First-principles data

tellurite (O₂Te), -1.6% uniaxial strain parallel to [001]; HSE06+D3; cell parameter a: 5.491 Å; cell parameter along the b axis: 5.597 Å; c-axis length: 12.15 Å; ρ: 5.676 g/cm^3; mean nearest-neighbour (NN) spacing: 1.892 Å; d_min(O–first shell): 1.889 Å; vs lab value: O2Te (Pbca): a = 5.464, b = 5.607, c = 12.035 Å (diffraction, on the paper's own axes); unstrained O2Te (tellurite, Pbca): density = 5.9 g/cm³
Mn-Pd-Cu-Ga compound MnPd₄CuGa₂ [No. 123], at a pressure of 3 GPa; DFT (PBEsol); cell parameter a: 4.399 Å; c-axis length: 5.629 Å; ρ: 10.42 g/cm^3; mean nearest-neighbour (NN) spacing: 2.611 Å; d_min(Mn–first shell): 2.613 Å; longest center-to-vertex distance in the Mn coordination polyhedron: 3.111 Å
Rh-Cu-Ni-Al compound Rh₆CuNiAl₄ [No. 139], under biaxial strain of -1.2% in the (001) plane; DFT (PBEsol); cell parameter a: 4.139 Å; c-axis length: 17.86 Å; ρ: 9.198 g/cm^3; mean nearest-neighbour (NN) spacing: 2.532 Å; d_min(Al–first shell): 2.515 Å; longest center-to-vertex distance in the Al coordination polyhedron: 3.070 Å
Ag2CdSiSe2Te2 [Fmm2]; HSE06 hybrid DFT; cell parameter a: 8.484 Å; cell parameter along the b axis: 8.743 Å; c-axis length: 12.40 Å; ρ: 5.557 g/cm^3; mean nearest-neighbour (NN) spacing: 2.502 Å
SrPbHf₂O₆ (strontium lead hafnium oxide) [No. 44], under biaxial strain of -1.5% in the (100) plane; HSE06 hybrid DFT; cell parameter a: 5.846 Å; cell parameter along the b axis: 7.999 Å; c-axis length: 5.726 Å; ρ: 9.274 g/cm^3; mean nearest-neighbour (NN) spacing: 2.147 Å; d_min(O–first shell): 2.041 Å
Hf₃NbO₈ (hafnium niobium oxide) [No. 65], +3% uniaxial strain parallel to [010]; r2SCAN meta-GGA; cell parameter a: 7.124 Å; cell parameter along the b axis: 10.37 Å; c-axis length: 3.530 Å; ρ: 9.637 g/cm^3; mean nearest-neighbour (NN) spacing: 2.190 Å; d_min(Nb–first shell): 2.185 Å
V₃CoAl₂B (vanadium cobalt aluminum boride) [No. 227]; DFT (PBE); cell parameter a: 11.12 Å
Pu-Al compound Pu₃Al [No. 99], under biaxial strain of +2.4% in the (001) plane; DFT (PBEsol); cell parameter a: 4.671 Å; c-axis length: 3.600 Å; ρ: 16.05 g/cm^3; mean nearest-neighbour (NN) spacing: 2.654 Å; d_min(Al–first shell): 2.917 Å; longest center-to-vertex distance in the Al coordination polyhedron: 3.373 Å; vs lab value: unstrained Pu3Al (phase not stated): density = 13.459 g/cm³ (X-ray density)
Mg₂Cd₃ZnO₆ (magnesium cadmium zinc oxide) [No. 10]; r2SCAN meta-GGA; cell parameter a: 5.595 Å; cell parameter along the b axis: 3.188 Å; c-axis length: 8.008 Å; ρ: 6.364 g/cm^3; mean nearest-neighbour (NN) spacing: 2.106 Å; cell angle beta (conventional cell): 90.88 °
BaPbTa₂O₆ (barium lead tantalum oxide) [No. 123]; r2SCAN meta-GGA; cell parameter a: 4.077 Å; c-axis length: 8.158 Å; ρ: 9.827 g/cm^3; mean nearest-neighbour (NN) spacing: 2.206 Å
Mn₅Co₆Si (manganese cobalt silicide) [No. 71], under biaxial strain of +3% in the (001) plane; DFT (PBEsol); cell parameter a: 4.071 Å; cell parameter along the b axis: 5.771 Å; c-axis length: 11.63 Å; ρ: 7.978 g/cm^3; mean nearest-neighbour (NN) spacing: 2.406 Å; d_min(Si–first shell): 2.397 Å
In4HgS3 [P2/c]; r2SCAN meta-GGA; cell parameter a: 7.075 Å; cell parameter along the b axis: 8.293 Å; c-axis length: 6.860 Å; ρ: 6.619 g/cm^3; mean nearest-neighbour (NN) spacing: 2.787 Å; cell angle beta (conventional cell): 109.5 °
Au-Cu compound Au₄Cu₃ [No. 139]; DFT (PBEsol); cell parameter a: 2.922 Å; c-axis length: 23.94 Å; ρ: 15.90 g/cm^3; mean nearest-neighbour (NN) spacing: 2.587 Å
SrS₃ (strontium sulfide) [No. 41], under biaxial strain of +1.2% in the (001) plane; HSE06 hybrid DFT; cell parameter a: 7.070 Å; cell parameter along the b axis: 8.174 Å; c-axis length: 7.124 Å; ρ: 2.966 g/cm^3; mean nearest-neighbour (NN) spacing: 2.300 Å; d_min(Sr–first shell): 3.028 Å
Mn-Al compound Mn₃Al₅ [No. 65], under biaxial strain of -1.5% in the (001) plane; DFT (PBEsol); cell parameter a: 7.418 Å; cell parameter along the b axis: 7.460 Å; c-axis length: 3.810 Å; ρ: 4.721 g/cm^3; mean nearest-neighbour (NN) spacing: 2.578 Å; d_min(Mn–first shell): 2.542 Å
Mn₃B₄ (manganese boride) [No. 71], at a pressure of 8 GPa; r2SCAN meta-GGA; cell parameter a: 2.920 Å; cell parameter along the b axis: 2.964 Å; c-axis length: 12.76 Å; ρ: 6.258 g/cm^3; mean nearest-neighbour (NN) spacing: 1.917 Å; d_min(Mn–first shell): 2.140 Å; vs lab value: Mn3B4 (Immm): a = 2.96, b = 3.032, c = 12.86 Å (diffraction, on the paper's own axes); Mn3B4 (Immm) at ambient pressure: density = 6.12 g/cm³